DFT results

DFT-HSE06 run on Ba2ZrGeO6 [Fm-3m, cubic] finished: enthalpy of formation = -2.84 eV/atom
r²SCAN+U run on LaMn3Cr4O12 [Im-3] finished: volumetric mass density = 5.75 g/cm3, energy above the lowest-energy combination of other phases = -13 meV atom⁻¹
DFT-r2SCAN run on aluminum tantalate (AlTaO4) [I4_1/a, tetragonal] finished: net spin moment = 0.00 Bohr magnetons per atom
DFT-r2SCAN run on NaLiCu2F6 [Pc, monoclinic] finished: enthalpy of formation = -2.31 eV/atom
r²SCAN+rVV10 run on K6Ti2S9 [P1] finished: net spin moment = 0.00 Bohr magnetons per atom
DFT-PBE run on Li2EuSb2 [P4/nmm] finished: calculated energy gap = 0.00 eV
DFT-r2SCAN run on Cs4Pd3Pt2 [P6_3/mmc, hexagonal] finished: volumetric mass density = 6.85 g/cm3, E_coh per atom = 2.83 eV/atom, DOS at the Fermi level = 1.15 per eV per atom
DFT-HSE06 run on LiAg(OH)2 [C2/m, monoclinic] finished: calculated energy gap = 2.97 eV
r²SCANh run on Zn3Ta2O8 [C2/c, monoclinic] finished: enthalpy of formation = -2.45 eV/atom
r²SCAN+rVV10 run on KNaPd2S4 [C2/m, monoclinic] finished: enthalpy of formation = -0.76 eV/atom
r²SCAN+rVV10 run on CsCu3TiS4 [C222, orthorhombic] finished: net spin moment = 0.00 Bohr magnetons per atom
DFT-r2SCAN run on Gd2AlGe2 [Immm] finished: cell volume per atom = 21.8 Å^3/atom; vs lab value: Gd2AlGe2 (C2/c): volume 21.62 Å³/atom (diffraction)
DFT-HSE06 run on PbMg2F6 [Fm-3m, cubic] finished: calculated energy gap = 6.76 eV
DFT-r2SCAN run on NaAgS [P4/nmm, tetragonal] finished: cell volume per atom = 20.9 Å^3/atom
HSEsol run on Cs2AgI3 [Pnma, orthorhombic] finished: net spin moment = 0.00 Bohr magnetons per atom
r²SCAN+rVV10 run on CaLu2Se4 [Fd-3m, cubic] finished: net spin moment = 0.00 Bohr magnetons per atom
r²SCAN+rVV10 run on Ba4InSbTe4 [P3m1] finished: net spin moment = 0.00 Bohr magnetons per atom
DFT-r2SCAN run on Cs2BaSn6 [P-3m1, trigonal] finished: cell volume per atom = 40.1 Å^3/atom
DFT-r2SCAN run on Li2Mn2Hg13O3 [C2/m, monoclinic] finished: maximum local moment m_max = 3.97 μB, volume magnetization μ0M = 0.00 T, magnitude of the spin polarization at the Fermi level = 0.0 %, energy of the lowest non-ferromagnetic order relative to the ferromagnetic state = -44 meV per magnetic atom
DFT-r2SCAN run on LaRh3Ge2 [Cccm, orthorhombic], no spin finished: cell volume per atom = 17.4 Å^3/atom
DFT-r2SCAN run on Sr2CoB2O7 [P-42_1m, tetragonal] finished: net spin moment = 0.00 Bohr magnetons per atom
DFT-r2SCAN run on Pt3Ga [P4/mbm, tetragonal] finished: volumetric mass density = 18.17 g/cm3, energy above the lowest-energy combination of other phases = -41 meV atom⁻¹, E_coh per atom = 5.45 eV/atom, DOS at the Fermi level = 0.54 per eV per atom
r²SCAN+rVV10 run on Rb3K11Br14 [Imm2, orthorhombic] finished: volumetric mass density = 2.76 g/cm3, E_coh per atom = 3.12 eV/atom
DFT-PBE run on B2 LuMg finished: cell volume per atom = 25.9 Å^3/atom; vs lab value: volume 25.89 Å³/atom (diffraction)
DFT-r2SCAN run on SrIrF7 [C2/m, monoclinic] finished: maximum local moment m_max = 0.85 μB, volume magnetization μ0M = 0.00 T, energy of the lowest non-ferromagnetic order relative to the ferromagnetic state = -1 meV per magnetic atom
DFT-r2SCAN run on LaCoN3 [C2/m] finished: net spin moment = 0.00 Bohr magnetons per atom
r²SCAN+rVV10 run on RbAgSc2Se4 [Cmcm] finished: cell volume per atom = 24.7 Å^3/atom
r²SCAN+rVV10 run on germanium difluoride (GeF2) [I-4, tetragonal] finished: cell volume per atom = 15.7 Å^3/atom; vs lab value: GeF2 (P212121): volume 16.73 Å³/atom (diffraction)
DFT-r2SCAN run on Fe2Co2B3P [P2_1/m, monoclinic] finished: maximum local moment m_max = 1.74 μB, volume magnetization μ0M = 0.00 T, magnitude of the spin polarization at the Fermi level = 0.0 %, energy of the lowest non-ferromagnetic order relative to the ferromagnetic state = -52 meV per magnetic atom
DFT-r2SCAN run on Sr4PS2Cl [Cmmm, orthorhombic] finished: net spin moment = 0.00 Bohr magnetons per atom
r²SCAN+D3 run on antimony tetroxide (SbO2) [P2/c, monoclinic] finished: net spin moment = 0.00 Bohr magnetons per atom
DFT-r2SCAN run on PtS [P42/mmc], no spin finished: bulk modulus = 144 GPa